Task: estimate the DFT-r2SCAN result for hexagonal MgHfGa (space group P6_3/mmc).
Answer: enthalpy of formation -0.27 eV/atom

Q: What does r2SCAN shifted to the HSE06 gap give for trigonal CsHgRhF6 (space group P312)?
A: The long-wavelength refractive index is 1.58, the optical dielectric constant is 2.50, the index of refraction at 589 nm is 1.61, the Δn (long-wavelength limit) is 0.090, the birefringence value (Δn) at λ = 589 nm is 0.115 and the Abbe value is 22.

Task: estimate the r2SCAN+rVV10 result for Ag2Te (space group P-3m1).
Answer: B0 40 GPa
As measured, Ag2Te (monoclinic beta-Ag2Te, P21/c) has a bulk modulus of 66.48 GPa (powder, 300 K, high-pressure XRD).

Q: What does DFT-r2SCAN give for cubic Mn2IrAl (space group F-43m)?
A: The magnetic moment per atom is 0.00 μB/atom.

Task: estimate the r2SCAN with spin–orbit coupling result for CaSnV2O8 (space group C2/m).
Answer: spin-splitting energy ΔE (VB) 0.00 meV, valence-band spin-splitting strength αv 0.00 eV Å, conduction-band spin splitting 0.00 meV and CB spin-splitting coefficient α 0.00 eV Å

Task: estimate the DFT-r2SCAN result for tetragonal Hf2TiZnN (space group P4/mmm).
Answer: density of electronic states at εF 0.47 per eV per atom

Q: What does DFT-r2SCAN give for tetragonal PdCu4Zn4 (space group I4/mmm)?
A: The Cu NQCC (absolute value) is 10.3 MHz, the highest Cu NQR frequency is 5.41 MHz, the Zn-site Vzz is 0.73 ×10²¹ V/m², the quadrupole asymmetry parameter for zinc is 0.94, the Zn NQCC (absolute value) is 2.15 MHz and the highest Zn NQR frequency is 0.574 MHz.

Q: What does DFT-r2SCAN give for orthorhombic CaIrZnAl (space group Amm2)?
A: The enthalpy of formation is -0.57 eV/atom.

Task: estimate the DFT-r2SCAN result for orthorhombic CaLa2Co2 (space group Cmmm).
Answer: La NQCC (absolute value) 14.5 MHz, highest La NQR frequency 3.09 MHz, Co-site Vzz -1.93 ×10²¹ V/m², quadrupole asymmetry parameter for cobalt 0.49, Co NQCC (absolute value) 19.6 MHz and highest Co NQR frequency 4.10 MHz

Task: estimate the r2SCAN+rVV10 result for C2H2F5N3S (space group P21/c).
Answer: electron band mass 2.00 m_e

Task: estimate the DFT-r2SCAN result for tetragonal SrMnAgP (space group P4/nmm).
Answer: density of electronic states at εF 0.36 per eV per atom

Task: estimate the DFT-r2SCAN result for the 155Gd Mössbauer spectrum of B2 GdCu.
Answer: isomer shift δ at the Gd site referred to a source embedded in SmPd3 0.10 mm/s, eQV_zz(Gd) -1.10 mm/s, Gd-site Vzz -2.50 ×10²¹ V/m² and quadrupole asymmetry parameter for gadolinium 0.00

Task: estimate the DFT-r2SCAN result for cubic Sr2ScRhO6 (space group Fm-3m).
Answer: reflectance trough wavelength 510 nm and reflectivity at the dip wavelength 8 %

Task: estimate the r2SCAN+rVV10 result for AgAuTe2S2 (space group P2/c).
Answer: enthalpy of formation -0.03 eV/atom

Task: estimate the DFT-r2SCAN result for cubic V2WOs (space group Fm-3m).
Answer: color coordinate L* 81, CIELAB a* -2, yellowness (b*) 1 and C* value in CIELAB color space 2

Task: estimate the DFT-HSE06 result for orthorhombic ordered Cs0.5Rb0.5S (space group Pnma).
Answer: calculated minimum vertical gap between the valence and conduction bands 2.86 eV and calculated energy gap including spin-orbit interaction 2.75 eV

Task: estimate the DFT-r2SCAN result for orthorhombic Mg5Au6Al (space group Immm).
Answer: n(Au 5d) per atom summed over filled states 9.8, Au 5d-band center vs. EF (occupied states) -5.24 eV, n(Al 3p) per atom summed over filled states 2.9 and Al 3p-band center vs. EF (occupied states) -4.24 eV

Q: What does DFT-r2SCAN give for tetragonal Sr2Mg3AlSn4 (space group P-4m2)?
A: The shear modulus G is 10.3 GPa, the Young's modulus (Y) is 28.6 GPa, the Poisson's ratio (μ) is 0.39, the mass per unit volume is 4.52 g cm⁻³, the hydrostatic bulk modulus is 42.7 GPa and the universal anisotropic index is 26.

Task: estimate the r2SCAN+U result for MgZn2Mn3O8 (space group P1).
Answer: calculated minimum vertical gap between the valence and conduction bands 1.21 eV

Task: estimate the DFT-r2SCAN result for cubic YMgNi4 (space group F-43m).
Answer: interband part of Im ε(ω) at a photon energy of 3 eV 9.3 and interband part of Im ε(ω) at a photon energy of 5 eV 9.1

Q: What does r2SCAN+rVV10 give for rhombohedral Tl3Bi3PaTe8 (space group R-3m)?
A: The highest spin moment in any atom-centred sphere is 1.08 μB.

Q: What does r2SCAN+rVV10 give for triclinic C14H20N2O2S (space group P-1)?
A: The average Bader volume of C is 10.9 Å^3, the average Bader volume of H is 6.4 Å^3, the average Bader volume of O is 17.3 Å^3, the average Bader volume of N is 10.7 Å^3 and the average Bader volume of S is 5.5 Å^3.

Task: estimate the r2SCAN+U result for K2NpO2Br4 (space group C2/m).
Answer: average Bader volume of K 23.1 Å^3, average Bader volume of Np 16.7 Å^3, average Bader volume of O 19.4 Å^3 and average Bader volume of Br 40.7 Å^3

Q: What does DFT-r2SCAN give for tetragonal Mn6AlGe (space group P4/mmm)?
A: The average Bader volume of Mn is 13.6 Å^3, the average Bader volume of Al is 11.8 Å^3 and the average Bader volume of Ge is 18.3 Å^3.

Q: What does r2SCAN shifted to the HSE06 gap give for triclinic Ca4MnN4 (space group P-1)?
A: The principal refractive index at 589 nm (54° from b) is 2.64, the refractive index (589 nm, 34° from c) is 3.10 and the principal refractive index at 589 nm (56° from b) is 3.31.

Task: estimate the DFT-r2SCAN result for tetragonal Y4CAsS2 (space group I4/mmm).
Answer: ωp 3.67 eV, root mean square (RMS) electron velocity on the Fermi surface 7.33 ×10⁵ m/s, ρ0λ product 26.9 ×10⁻¹⁶ Ω m², ħω_p,min 3.50 eV, largest principal plasma frequency 3.75 eV and electrical resistivity times electron mean free path (ρ·λ) for transport along the best axis 25.3 ×10⁻¹⁶ Ω m²

Q: What does DFT-r2SCAN give for hexagonal YIr3B4 (space group P6_3/m)?
A: The intensity reflection coefficient at 450 nm is 50 %, the intensity reflection coefficient at 550 nm is 48 %, the intensity reflection coefficient at 633 nm is 49 % and the intensity reflection coefficient at 650 nm is 48 %.

Task: estimate the DFT-r2SCAN result for orthorhombic Pt3Cu3Ga2 (space group Pmmm).
Answer: n(Pt 5d) per atom summed over filled states 9.1, Pt 5d-band center vs. EF (occupied states) -3.87 eV, n(Cu 3d) per atom summed over filled states 9.7, Cu 3d-band center vs. EF (occupied states) -3.13 eV, n(Ga 4s) per atom summed over filled states 1.3 and Ga 4s-band center vs. EF (occupied states) -7.46 eV

Q: What does r2SCAN+rVV10 give for monoclinic AgBiSn2Se4 (space group P2/m)?
A: The real dielectric function ε1(633 nm) is -0.43 and the imaginary part of the dielectric constant at a wavelength of 633 nm is 30.

Q: What does DFT-r2SCAN give for hexagonal La6PtGa2 (space group P-62m)?
A: The ωp is 1.72 eV, the root mean square (RMS) electron velocity on the Fermi surface is 2.30 ×10⁵ m/s, the ρ0λ product is 42.9 ×10⁻¹⁶ Ω m², the ħω_p,min is 1.70 eV, the largest principal plasma frequency is 1.73 eV and the electrical resistivity times electron mean free path (ρ·λ) for transport along the best axis is 41.2 ×10⁻¹⁶ Ω m².

Q: What does DFT-r2SCAN give for tetragonal Sc4RuIn3 (space group P4/mmm)?
A: The magnetic moment per atom is 0.00 μB/atom.

Q: What does r2SCAN+rVV10 give for RbRaAsS4 (space group P21/m)?
A: The Rb-site Vzz is -2.67 ×10²¹ V/m², the quadrupole asymmetry parameter for rubidium is 0.53, the Rb NQCC (absolute value) is 8.63 MHz, the highest Rb NQR frequency is 4.52 MHz, the Ra-site Vzz is -14.5 ×10²¹ V/m² and the quadrupole asymmetry parameter for radium is 0.11.